At the r²SCAN+U level, Cr3WP6O24 (space group P1, No. 1) (remark: without LO-TO splitting) shows a top zone-centre optical mode of 1183 cm^-1.
According to r²SCAN+U, BaMn(SeO4)2 (space group R-3) (remark: without LO-TO splitting) has a top zone-centre optical mode of 888 cm^-1.
According to r²SCAN+U, FeAsO4 (space group Imma, No. 74) (remark: without LO-TO splitting) has a top zone-centre optical mode of 937 cm^-1.
At the r²SCAN+U level, MoNb2Ba3O9 (space group P-3m1, No. 164) (remark: without LO-TO splitting) shows a top zone-centre optical mode of 735 cm^-1.
At the r²SCAN level, ZnCa3O4 (space group Pmn21, No. 31) (remark: without LO-TO splitting) shows a top zone-centre optical mode of 549 cm^-1.
According to r²SCAN, wurtzite-stannite MgCu2SiS4 (remark: without LO-TO splitting) has a top zone-centre optical mode of 516 cm^-1.
At the r²SCAN level, LiHC2O2 (space group P-1) (remark: without LO-TO splitting) shows a top zone-centre optical mode of 3177 cm^-1.
According to r²SCAN+rVV10, GeAsP (space group C2, No. 5) (remark: without LO-TO splitting) has a top zone-centre optical mode of 379 cm^-1.
At the r²SCAN level, NaAlH4 (space group I41/a) (remark: without LO-TO splitting) shows a top zone-centre optical mode of 1814 cm^-1. In experiments on it, the highest zone-centre phonon is 1762 cm⁻¹ (Raman).
At the r²SCAN level, HgCu2GeSe2S2 (space group C2, No. 5) (remark: without LO-TO splitting) shows a top zone-centre optical mode of 352 cm^-1.
At the r²SCAN level, Co2B (space group I4/mcm, No. 140) (remark: without LO-TO splitting) shows a top zone-centre optical mode of 527 cm^-1.
According to r²SCAN, ordered Sc2Se0.5S2.5 (space group C2/m, No. 12) (remark: without LO-TO splitting) has a top zone-centre optical mode of 356 cm^-1.
According to r²SCAN, AgSnGeO5 (space group C2/c) (remark: has imaginary modes; without LO-TO splitting) has a top zone-centre optical mode of 837 cm^-1.
At the r²SCAN+rVV10 level, Ti3O7H2 (space group C2/m, No. 12) (remark: has imaginary modes; without LO-TO splitting) shows a top zone-centre optical mode of 3794 cm^-1.
At the r²SCAN level, Mo2EuKO8 (space group P-1, No. 2) (remark: without LO-TO splitting) shows a top zone-centre optical mode of 970 cm^-1.
According to r²SCAN+U, CrBeCe3S7 (space group P63, No. 173) (remark: without LO-TO splitting) has a top zone-centre optical mode of 524 cm^-1.
According to r²SCAN, Ga2Au2Se3S (space group C2, No. 5) (remark: without LO-TO splitting) has a top zone-centre optical mode of 338 cm^-1.
At the r²SCAN+U level, Sc2MnTeO8 (space group Cmmm, No. 65) (remark: without LO-TO splitting) shows a top zone-centre optical mode of 782 cm^-1.
According to PBEsol+U, MnBaSbF (space group P4/nmm, No. 129) (remark: without LO-TO splitting) has a top zone-centre optical mode of 241 cm^-1.
At the r²SCAN level, Nb2CaF11 (space group Ibam, No. 72) (remark: has imaginary modes; without LO-TO splitting) shows a top zone-centre optical mode of 643 cm^-1.
At the r²SCAN level, alpha-CsReO4 (space group I41/amd) (remark: has imaginary modes; without LO-TO splitting) shows a top zone-centre optical mode of 1005 cm^-1.
According to PBEsol+U, VMnLiF6 (space group P42nm, No. 102) (remark: without LO-TO splitting) has a top zone-centre optical mode of 592 cm^-1.
At the r²SCAN+U level, λ-MnO2 (remark: without LO-TO splitting) shows a top zone-centre optical mode of 645 cm^-1. As measured, it has a highest zone-centre phonon of 640 cm⁻¹ (lambda, delithiated spinel, powder, ex situ Raman mapping).
According to r²SCAN+U, MoInOF2 (space group P4/mmm, No. 123) (remark: has imaginary modes; without LO-TO splitting) has a top zone-centre optical mode of 497 cm^-1.